NbMoSe2Te2 (space group P2/m) by DFT (PBE) => mean distance from the Mo site to its 6 nearest neighbours 2.637 Å
SnS2, sheet by r2SCAN meta-GGA => electron affinity 5.2 eV
ZrS2, sheet, +4.8% uniaxial strain in its plane, at right angles to a shortest lattice vector by DFT-LDA => electron affinity 5.4 eV
Mg2Cd2ZnHgTe6 (space group C2, #5), (100) plane strained biaxially by -1% by CHGNet 0.3.0 (machine-learned potential) => energy relative to the unstrained cell 0.348 meV/atom, mean in-plane stress, positive in tension -0.155 GPa
NiB (space group Cmcm) by DFT-LDA => density of states within about 0.2 eV of the Fermi level 0.272 states/eV per atom, mean Fermi velocity 4.840 10⁵ m/s
cubic perovskite CsCdF3 (space group Pm-3m), -2.4% biaxial strain in the (001) plane by r2SCAN meta-GGA => electron effective mass 0.42 electron masses
Pb3ZrTi2O9 (space group Cmm2, #35), uniaxially strained by +1.2% along [010] by DFT (PBE) => volume 14 Å³ per atom
Ta2O5 (space group Pmmn), +1.5% biaxial strain in the (100) plane, other dimensions held by DFT (PBE) => electron effective mass 0.52 electron masses
InGaTe2 (space group P-6m2), +0.8% biaxial strain in the (0001) plane by PBE+D3(BJ) => energy relative to the unstrained cell 0.766 meV/atom, mean in-plane stress, positive in tension 0.559 GPa
Ta3NbC4 (space group C2/m), +3% biaxial strain in the (001) plane, other dimensions held by DFT (PBEsol) => density of states within about 0.2 eV of the Fermi level 0.356 states/eV per atom, energy relative to the unstrained cell 47.23 meV/atom, mean in-plane stress, positive in tension 21.46 GPa
ZrTiO4 (space group Cmmm), +0.75% uniaxial strain along [001] by HSE06 hybrid DFT => calculated band gap 3.6 eV; vs measured: unstrained ZrTiO4 (alloy, Pbcn): band gap 3.65 eV (diffuse reflectance at room temperature)
ordered AlP0.75As0.25 (space group Amm2, #38), uniaxially strained by +2.4% along [010] by DFT-LDA => hole mass (harmonic mean over directions) 0.320 m_e
LaCrGe3 (space group P63/mmc), -1.5% biaxial strain in the (10-10) plane by PET-OMat-S (machine-learned potential) => energy relative to the unstrained cell 5.183 meV/atom, mean in-plane stress, positive in tension -2.957 GPa
Si6Ge5Sn (space group P3m1) by DFT (PBEsol) => formation energy 0.1 eV per atom
Bi2O2Te (space group I4/mmm, #139) by DFT (PBE) => density of states within about 0.2 eV of the Fermi level 0.038 states/eV per atom
ordered ZnS0.2Se0.4Te0.4 (space group Imm2, #44), uniaxially strained by -2.4% along [100] by r2SCAN meta-GGA => lattice constant a 4.009 Å, lattice constant b 4.109 Å, lattice constant c 29.17 Å, density 5.337 g/cm³, mean distance to the nearest neighbour 2.464 Å, shortest distance from Te to its first shell of neighbours 2.593 Å
Cu2S (space group P4_32_12, #96) by DFT (PBEsol) => lowest optical phonon at the zone centre (negative if imaginary) 53.09 cm⁻¹
Hf2TiSe6, sheet, +2% uniaxial strain along a shortest lattice vector by r2SCAN meta-GGA => electron affinity 5.3 eV
HfZr2Se6 (space group C2/m, #12), [100] axis strained by +2.4%, remaining dimensions unchanged by PBE+D3(BJ) => energy relative to the unstrained cell 4.735 meV/atom, uniaxial stress, positive in tension 2.607 GPa
BaYMn2O6 (space group C2/m) by PBE+U => largest spin moment on one atom 3.660 μB
LaAg2 (space group P6/mmm, #191) by MS2 => volume 24 Å³ per atom
ordered Ga1.5Al0.5O3 (space group Cm, #8), uniaxially strained by +2.4% along [100] by GFN1-xTB (tight binding) => volume 11 Å³ per atom
CsCl-type CoAl by DFT (PBEsol) => volume 11 Å³ per atom
ScBi2GaO6 (space group R-3, #148), -3% biaxial (0001) strain at constant perpendicular cell length by DFT (PBEsol) => calculated smallest direct gap 2.480 eV